{"compound": "GaHf3Ir6Zn2", "space_group": "#71", "method": "OFR2", "theoretical band gap [eV]": 0.00}
{"compound": "C3Ca3Se", "space_group": "#187", "method": "WC", "bulk modulus [GPa]": 63}
{"compound": "CrRh4", "space_group": "I4/m", "system": "+1% uniaxial strain along [100], other dimensions held", "method": "MGGAC", "density of states within about 0.2 eV of the Fermi level [states/eV per atom]": 0.972, "spin polarisation near the Fermi level [%]": 23.33, "largest spin moment on one atom [μB]": 3.099}
{"compound": "AgAuIn2Zr8", "space_group": "#12", "method": "optB88-vdW", "theoretical band gap [eV]": 0.00}
{"compound": "ordered In0.5Ga0.5S0.5Se0.5", "space_group": "#160", "system": "under biaxial strain of -3% in the (0001) plane, other dimensions fixed", "method": "r2SCAN+D4", "energy relative to the unstrained cell [meV/atom]": 17.94, "mean in-plane stress, positive in tension [GPa]": -4.020}
{"compound": "C2CrMoTaV", "space_group": "#99", "method": "optB88-vdW", "theoretical band gap [eV]": 0.00}
{"compound": "AuCs3I2", "space_group": "#139", "method": "PET-MAD-S 1.6+D3(BJ) (machine-learned potential)", "remark": "without LO-TO splitting", "highest zone-center phonon frequency [cm⁻¹]": 78}
{"compound": "CaCuYZn", "space_group": "#216", "method": "HSEsol", "theoretical band gap [eV]": 0.00}
{"compound": "alpha-SnS", "space_group": "Pnma", "system": "+2% biaxial strain in the (100) plane", "method": "HSEsol", "theoretical smallest direct gap [eV]": 1.770, "lab value": "unstrained SnS (orthorhombic, Pnma): smallest direct gap = 1.3 eV (bulk)"}
{"compound": "Pb4SnTe5", "space_group": "#166", "system": "biaxial ε∥ = -1%, (0001) plane", "method": "r2SCAN meta-GGA", "volume [Å³ per atom]": 34.0}
{"compound": "C4TiW3", "space_group": "#25", "method": "PET-OMat-S (machine-learned potential)", "volume [Å³ per atom]": 10.5}
{"compound": "CuNiRh", "space_group": "#99", "method": "DFT-LDA", "theoretical band gap [eV]": 0.00}
{"compound": "BiGaO2S", "space_group": "#99", "method": "SevenNet-l3i5 (machine-learned potential)", "formation energy [eV per atom]": -1.21}
{"compound": "Cu2NiW", "space_group": "#99", "method": "MACE-MPA-0 (machine-learned potential)", "remark": "without LO-TO splitting", "highest zone-center phonon frequency [cm⁻¹]": 225}
{"compound": "CaC2-type BaO2", "system": "-0.75% strain applied along the [110] axis", "method": "DFT (PBEsol)", "remark": "without LO-TO splitting", "highest zone-center phonon frequency [cm⁻¹]": 919, "lab value": "unstrained BaO2 (I4/mmm): highest zone-centre phonon = 843 cm⁻¹ (powder, Raman)"}
{"compound": "HfPtSe6Sn", "space_group": "#146", "system": "at 1.5 GPa", "method": "HSE06+D3(BJ)", "volume [Å³ per atom]": 22.4}
{"compound": "YCuOTe", "space_group": "P4/nmm", "system": "on the lattice of LaCuOTe", "method": "DFT (PBEsol)", "theoretical smallest direct gap [eV]": 1.273}
{"compound": "ZrCo2P2", "space_group": "P-3m1", "method": "HSE06 hybrid DFT", "volume [Å³ per atom]": 13.6}
{"compound": "AuCo", "space_group": "#129", "method": "AM05", "remark": "doubtful: it includes the strain energy of another functional's geometry", "formation energy [eV per atom]": 0.16}
{"compound": "CsCu2S4V", "space_group": "#40", "method": "HSE06 hybrid DFT", "formation energy [eV per atom]": -0.98}
{"compound": "CaP2RhRu", "space_group": "#119", "method": "SevenNet-l3i5 (machine-learned potential)", "bulk modulus [GPa]": 107}
{"compound": "CaGaSiN", "space_group": "P4/nmm", "method": "DFT (PBEsol)", "formation energy [eV per atom]": -0.58}
{"compound": "ordered CuAlTe1.5S0.5", "space_group": "#5", "method": "DFT (PBEsol)", "volume [Å³ per atom]": 24.3}
{"compound": "BiIn4Sb3", "space_group": "#107", "method": "MACE-MPA-0 (machine-learned potential)", "lowest optical phonon at the zone centre (negative if imaginary) [cm⁻¹]": 32.27}